How well do first-principles methods describe C3HO6Tb (Pnma)?

### Volume
| source | value | notes |
|---|---|---|
| experiment | 11.16 Å³/atom | 296 K, diffraction |
| r2SCAN+rVV10 | 10.91 Å³/atom | calculated |